Simulation summary

[DFT (r2SCAN)] V2U2O11 in P21/c, (10-2) facet (remark: about 1.0 eV more on a face of like energy): semilocal EA = 5.05 eV, semilocal ionization energy = 7.63 eV
[DFT (r2SCAN)] Cd5SeS4 in R3m: compression modulus = 58 GPa
[DFT (r2SCAN)] Ba3Lu4O9 in R32, (01-12) surface (remark: perhaps lowered by a distortion): specific surface energy = 0.9 J m-2
[DFT (r2SCAN)] VSe2I2 in C2/m: ΔEf = -0.5 eV per atom
[hybrid DFT (HSE06)] Al2Ca3O6 in P1: average volume per atom = 14 Å³ per atom [measured: Al2Ca3O6 (Pm-3m): volume = 13.43 Å³/atom (diffraction)]
[G0W0@r²SCAN] AsSe2S in P1: calculated G₀W₀ gap = 1.03 eV
[DFT (r2SCAN)] AgSrSb in P63/mmc, (10-11) facet: specific surface energy = 0.7 J m-2
[DFT (r2SCAN)] In2MgCu2S5 in Cm: average volume per atom = 21 Å³ per atom
[DFT-LDA] MoSr4O6 in R-3c, compare: mixture: DFT-LDA atomic volume = 14.23 Å³ per atom, E_f (LDA) = -2.883 eV per atom, maximum local magnetic moment (LDA) = 0.74 μ_B
[DFT (r2SCAN)] monoclinic Nb6C5 in C2/m, dilute limit of Ru doping: solution energy of Ru = 1.51 eV, Ru solution enthalpy at saturation = 1.51 eV, lattice volume change per dissolved ruthenium atom = -1.5 Å^3
[DFT (r2SCAN)] BaSc2S4 in Pnma: calculated band gap Eg = 1.7 eV
[DFT (r2SCAN)] YZr2In in Cmcm: ΔEf = -0.3 eV per atom